Calculated properties

With PBE, we obtain for FeCo2NiB4 [Pm] (at 8 GPa) a largest local magnetic moment (spin contribution) of 0.000 μ_B.
Experimentally, unstrained BiFeO3 (rhombohedrally distorted perovskite, R3c) has an ordered moment of 4.11 μB (single crystal, for Fe). With PBEsol, we obtain for alpha-bismuth ferrite (ε$_{biax}$ = +3.6% in the (0001) plane, all other strains zero) a largest local magnetic moment (spin contribution) of 3.682 μ_B and a mean in-plane stress (negative in compression) of 10.57 GPa.